The V_Nb⁰ defect (next to 2 As and 4 P) in monoclinic ordered NbAs0.25P0.75 [Pc] (32-atom cell) was studied in HSE06 (remark: doubtful), where its calculated gap between the highest occupied and lowest unoccupied levels equals 0.000 eV.
The N_O defect (6-fold site) in tetragonal SrTiO3 (16.7% N) was studied in r²SCAN, where its calculated largest energy gap near the Fermi level equals 0.773 eV and its calculated gap between the highest occupied and lowest unoccupied levels equals 0.000 eV. In the lab, SrTiO3 (perovskite, I4/mcm) shows a band gap of 3.25 eV (single crystal, 8 K, time-gated photoluminescence).
The Ni_Au defect (4-fold site) in monoclinic BaAu3Ge [C2/m] (1 in 18) was studied in HSE06, where its electronic density of states near the Fermi level (within about 0.4 eV) equals 0.320 states/eV per atom.
The Co_Pt defect (site 4 of 4) in tetragonal ScFe2Pt9 [P4/mmm] (2.78% Co) was studied in r²SCAN (remark: not the ground state), where its electronic density of states near the Fermi level (within about 0.4 eV) equals 0.628 states/eV per atom, its spin polarization near the Fermi level equals -12.39 %, its net spin magnetization integrated over the cell equals 42.4 μ_B and its highest spin magnetic moment among all atomic sites equals 3.642 μ_B.
Within N12, the Te_Hf⁰ defect (3-fold site) in trigonal Hf3S4Te2 [P-3m1] (36-atom cell, from the pure elements) (remark: doubtful: it includes the strain energy of another functional's geometry) is found to have an energy of formation of 3.91 eV.
Within LDA, the V_Si⁰ defect (site 13 of 13) in monoclinic ordered Sn0.1875Si0.8125 [Cm] (48-atom cell, Sn-rich) (remark: doubtful: it includes the strain energy of another functional's geometry) is found to have an energy of formation of 3.68 eV.
the orthorhombic AuAg4In (010) surface [Cmmm] (12.5 Å film) was studied in r²SCAN (remark: doubtful), where its E_vac − EF equals 4.20 eV.
Within MACE-MPA-0 (machine-learned potential), cubic RhNiCuZn [F-43m] is found to have a lowest zone-centre optic mode frequency (negative when imaginary) of 158.8 cm⁻¹.
A neutral Cs vacancy (next to 3 Br and 3 Cl) in Cs3ClBr2 [P-3m1] (24-atom cell) was studied in r²SCAN+D3(BJ), where its net spin magnetization integrated over the cell equals 0.963 μ_B and its highest spin magnetic moment among all atomic sites equals 0.169 μ_B.
Cu substituting for Cd (site 2 of 3) in MgCd7O8 [P3m1] (1 in 21) was studied in GGA-PBEsol (remark: doubtful: the moment doesn't fit the electron count, so bands are partly filled on this k-mesh), where its calculated gap between the highest occupied and lowest unoccupied levels equals 0.000 eV.
Within r²SCAN, the orthorhombic CaRhZn (010) surface [Pnma] (6.6 Å film) is found to have an electronic density of states near the Fermi level (within about 0.2 eV) of 0.453 states/eV per atom.
Sb substituting for Mn (site 2 of 2) in MnBi2S4 [P-1] (1 in 4) was studied in HSE06 (remark: not the ground state; doubtful: the moment doesn't fit the electron count, so bands are partly filled on this k-mesh), where its calculated largest energy gap near the Fermi level equals 1.405 eV, its calculated gap between the highest occupied and lowest unoccupied levels equals 0.000 eV, its net spin magnetization integrated over the cell equals 15 μ_B and its highest spin magnetic moment among all atomic sites equals 4.585 μ_B.
The Hg_In defect in rhombohedral InBiTe2 [R3m] (1 in 7) was studied in HSE06, where its calculated largest energy gap near the Fermi level equals 0.255 eV and its calculated gap between the highest occupied and lowest unoccupied levels equals 0.000 eV.
Within HSEsol, a (11-20) slab of SrGeF (about 8 Å thick (on the ordered crystal's own axes), with Sn for the outermost Ge) is found to have an ionization potential (IP) of 3.78 eV.
the monoclinic K2SnBr4 (100) surface [C2/m] (12.4 Å film) was studied in LDA, where its conduction band minimum below the vacuum level equals 3.90 eV.
Within v2-sregTM, Zr substituting for Sc (site 1 of 3) in Sc2S3 [R-3] (1 in 12) is found to have a net spin magnetization integrated over the cell of 1.015 μ_B and a highest spin magnetic moment among all atomic sites of 0.321 μ_B.
Within GGA-PBEsol, the cubic CrAsTe (001) surface [P2_13] (6.3 Å film) is found to have an E_vac − EF of 4.58 eV.
Within GGA-PBEsol, the As_O defect in B1 CaO (1 in 16) is found to have a net spin magnetization integrated over the cell of 1 μ_B and a highest spin magnetic moment among all atomic sites of 0.436 μ_B.
Within HSE06, the tetragonal CaZrIr2 (110) surface [P4/mmm] (6.8 Å film) (remark: doubtful: it includes the strain energy of another functional's geometry) is found to have a specific surface energy of 1.70 J/m^2.
Within BEEF-vdW, the S_Se⁰ defect (site 5 of 7) in trigonal ordered Hf0.5Ti0.5S0.25Se1.75 [P3m1] (36-atom cell) is found to have an electronic density of states near the Fermi level (within about 0.4 eV) of 0.258 states/eV per atom.
monoclinic NbSn2S4Se2 [C2/m] was studied in optB88-vdW, where its electronic density of states near the Fermi level (within about 0.2 eV) equals 0.258 states/eV per atom.
rhombohedral Pd3AuBi2Sb6 [R-3] was studied in r²SCAN, where its volume equals 24.3 Å³/atom.
hexagonal Ta2Co3Sn [P6_3/mmc] was studied in HSE06 (remark: doubtful: it includes the strain energy of another functional's geometry), where its E_f equals 0.26 eV per atom.
the trigonal ordered In0.5Ga1.5NAs (11-20) surface [P3m1] (3.6 Å film) was studied in TM (remark: doubtful: it includes the strain energy of another functional's geometry), where its specific surface energy equals 0.13 J/m^2.
Within GGA-PBEsol, tetragonal Cs2AgAuCl2Br4 [I4/mmm] is found to have a bulk modulus of 17 GPa.
Within LDA, Ag substituting for Zn in ilmenite-type ZnTiO3 [R-3] (1 in 8) (remark: doubtful: it includes the strain energy of another functional's geometry) is found to have a substitutional energy of 3.83 eV.
the tetragonal MoPt (101) surface [P4/mmm] (11.3 Å film) was studied in GGA-PBEsol, where its electronic density of states near the Fermi level (within about 0.2 eV) equals 1.057 states/eV per atom.
Within HSE06, the (11-20) surface of InAl2PSb2 [P3m1] (4.3 Å film) is found to have an ionization potential (IP) of 5.71 eV.
monoclinic Ba2ZnNAs [P2_1/m] was studied in GGA-PBEsol, where its volume equals 25.2 Å³/atom.
The Pb_In defect (site 4 of 6) in monoclinic ordered InP0.5Sb0.5 [Pm] (1 in 12) was studied in GGA-PBEsol, where its substitutional energy equals 1.06 eV.
Within GGA-PBEsol, the trigonal LuAgTe2 (11-20) surface [P-3m1] (10.6 Å film) is found to have a conduction band minimum below the vacuum level of 4.13 eV.
Within r²SCAN, the tetragonal MoPd7 (100) surface [I4/mmm] (9.7 Å film) is found to have an E_vac − EF of 4.85 eV.